Computed values

With DFT (PBE), we obtain for SnPbTi2O6 (P4mm) a bulk modulus K of 62 GPa.
With DFT (PBE), we obtain for rhombohedral InSc3YN5 (R3m, rhombohedral) a bulk modulus K of 181 GPa.
With DFT (PBEsol), we obtain for cubic Ga4SbP3 (P-43m, cubic) (keeping the Al4SbP3 lattice) a bulk modulus K of 69 GPa.
With SevenNet-0 (machine-learned potential), we obtain for Ir2NiCuAl8 (C222) a bulk modulus K of 103 GPa.
With SevenNet-0 (machine-learned potential), we obtain for rhombohedral MnMgS2 (R3m, rhombohedral) (remark: not the ground state) a bulk modulus K of 53 GPa.
Calculations on alpha-Sn (Fd-3m) with SevenNet-l3i5 (machine-learned potential) yield a bulk modulus K of 27 GPa. Experiment gives Sn (Fd-3m) a bulk modulus of 42.6 GPa (α (diamond cubic)).
Calculations on hexagonal GaAlBaO3Br2 (P-62c, hexagonal) with SevenNet-0 (machine-learned potential) yield a bulk modulus K of 37 GPa.
With PBE+D3(BJ), we obtain for trigonal Ga2SeS (P-3m1, trigonal) a bulk modulus K of 33 GPa.
With rVV10, we obtain for cubic PdTe2 (Pa-3, cubic) a bulk modulus K of 70 GPa. As measured, PdTe2 (trigonal layered CdI2-type, P-3m1) has a bulk modulus of 59 GPa (powder, 300 K, high-pressure XRD).
With PET-MAD-S 1.6 (machine-learned potential), we obtain for tetragonal TaWGe2Si2 (P4mm, tetragonal) a bulk modulus K of 167 GPa.
Calculations on Ni3Sb (Pm-3m) with DFT (PBE) yield a bulk modulus K of 166 GPa.
With DFT-LDA, we obtain for Mo a bulk modulus K of 291 GPa. When it is measured, the bulk modulus is 271 GPa.
Calculations on cubic PtS2 (Pa-3, cubic) with optB88-vdW yield a bulk modulus K of 131 GPa.
With GFN1-xTB (tight binding), we obtain for wurtzite InP a bulk modulus K of 68 GPa. Experimentally, InP (cubic, F-43m) has a bulk modulus of 71 GPa.
Calculations on cubic BaSnO3 (Pm-3m) with DFT (PBE) yield a bulk modulus K of 133 GPa. Experimentally, BaSnO3 (Pm-3m) has a bulk modulus of 146 GPa (cubic, ceramic).
With PET-MAD-S 1.6 (machine-learned potential), we obtain for cubic LaSc3 (Fm-3m, cubic) a bulk modulus K of 40 GPa.
With DFT (PBEsol), we obtain for orthorhombic Ti2SnBa3O9 (Cmm2, orthorhombic) a bulk modulus K of 142 GPa.
With MACE-MPA-0 (machine-learned potential), we obtain for Hg4S2SeTe (P3m1) a bulk modulus K of 40 GPa.
With PET-OMat-S (machine-learned potential), we obtain for cubic Na4RbK3Se4 (P-43m, cubic) a bulk modulus K of 20 GPa.
With DFT-LDA, we obtain for CdI2-type MgCl2 a bulk modulus K of 27 GPa.
With MACE-MPA-0 (machine-learned potential), we obtain for ZrGeO4 (Pmmm) a bulk modulus K of 193 GPa. When ZrGeO4 (I41/a) is measured, the bulk modulus is 238 GPa (high-pressure angle-dispersive powder X-ray diffraction).
With MACE-MPA-0 (machine-learned potential), we obtain for trigonal In3AuCo (P3m1, trigonal) a bulk modulus K of 86 GPa.
With PET-OMat-S (machine-learned potential), we obtain for orthorhombic BiZnS (Pnma, orthorhombic) a bulk modulus K of 24 GPa.
Calculations on K4ZnAs2 (R-3m) with DFT (PBEsol) yield a bulk modulus K of 17 GPa.